Q: What does PET-OMAD-S (machine-learned potential) give for Ti₆NiAl [Pm-3] (+1% (001) biaxial strain, out-of-plane dimension fixed)?
A: The energy relative to the unstrained cell is 2.574 meV/atom and the mean in-plane stress, positive in tension is 2.657 GPa.

Q: What does DFT-LDA give for PtIn₂SnO₆ [R3]?
A: The formation energy is -1.5 eV per atom.

Q: What does hybrid DFT (HSE06) give for ScAl₂Ga₂N₅ [Imm2] (Imm2 configuration, 40% heteroatomic pairs)?
A: The volume is 12 Å³ per atom.

Task: estimate the DFT-LDA result for UFeS₃ [Cmcm].
Answer: theoretical band gap 0.0 eV

Task: estimate the MACE-MPA-0 (machine-learned potential) result for NbVCo₆ [P-6m2].
Answer: formation energy -0.1 eV per atom

Task: estimate the hybrid DFT (HSE06) result for NiTi austenite.
Answer: volume 13 Å³ per atom
In the lab, NiTi (P21/m) shows a volume of 13.68 Å³/atom (diffraction).

Task: estimate the hybrid DFT (HSE06) result for FeCo2Al3 [I4/mmm].
Answer: bulk modulus 203 GPa

Task: estimate the r2SCANh result for C3H9ClSi [P21/m].
Answer: theoretical smallest direct gap 7.127 eV